First-principles data

crystal & symmetry & system & theory & remark & result & lab value \\
\hline
W$_{7}$Ti intermetallic & P-4m2, #115 & - & PBEsol & - & calculated bandgap energy 0.00 eV & - \\
zincblende AlAs & - & -2% uniaxial strain along [111] & PBEsol & without LO-TO splitting & top zone-centre optical mode 361 cm⁻¹ & unstrained AlAs (zinc blende, F-43m): highest zone-centre phonon 363 cm⁻¹ (Raman) \\